formula  symmetry  system  method  result  measured
sillimanite (Al2SiO5)  -  bismuth replacing silicon (Bi_Si), 1 in 4  HSE  calculated largest spacing between adjacent energy levels near the Fermi level 3.101 eV; calculated HOMO-LUMO gap 1.577 eV; total magnetic moment per cell 1 μ_B; largest on-site spin moment 0.377 μ_B  undoped Al2SiO5 (Pnma): band gap 9.1 eV (single crystal, XPS valence edge plus core-level electron energy loss onset)
In4GaP2Sb3  P1  Al substituting for In (site 1 of 4), 1 in 16  GGA-PBEsol  substitutional energy -0.36 eV  -
WTiO4  I41md  (110) surface, 9.5 Å film  HSE12  D(E) averaged from about 0.2 eV below to about 0.2 eV above E_F 0.247 states/eV per atom  -
Si4C3Ge  Pmn21  boron replacing carbon (B_C) (site 1 of 3), 1 in 12  HSE  D(E) averaged from about 0.4 eV below to about 0.4 eV above E_F 0.060 states/eV per atom  -
GaAl4AsSb4  R3m  (11-20) surface, 8.6 Å film  vdW-DF-cx  ionization potential 4.99 eV  -
Zr4Ru7Si6  Im-3m  neutral ruthenium vacancy defect (Vac_Ru) (12-fold site), 34-atom cell  HSE  D(E) averaged from about 0.4 eV below to about 0.4 eV above E_F 0.351 states/eV per atom  -
ordered Cd0.75Hg0.25Se  Amm2  -  HSE  calculated E_g 0.99 eV  -
molybdenum phosphide  P3m1  hafnium replacing molybdenum (Hf_Mo), 1 in 18  r²SCAN  unit-cell parameter a 3.249 Å; lattice constant c 3.194 Å; average distance from the dopant site to its 6 nearest neighbors 2.524 Å; lattice volume change on a per-atom basis 1.230 %  -
Sc2In3GaN6  C2/m  neutral gallium antisite on the scandium site (Ga_Sc), 36-atom cell, from the pure elements  r²SCAN  formation energy E_f 4.01 eV  -
Ta2Ru3IrAl2  P4mm  -  mBEEF  D(E) averaged from about 0.2 eV below to about 0.2 eV above E_F 0.472 states/eV per atom  -
Ti5P3  P63/mcm  neutral titanium antisite on the phosphorus site (Ti_P), 32-atom cell  r2SCAN+D3(BJ)-ATM  D(E) averaged from about 0.4 eV below to about 0.4 eV above E_F 0.766 states/eV per atom  -
YRh3P  I4mm  silver replacing rhodium (Ag_Rh) (12-fold site), 1 in 15  r²SCAN  unit-cell parameter a 3.978 Å; lattice constant c 10.45 Å; average distance from the dopant site to its 2 nearest neighbors 2.537 Å; lattice volume change on a per-atom basis 1.222 %  -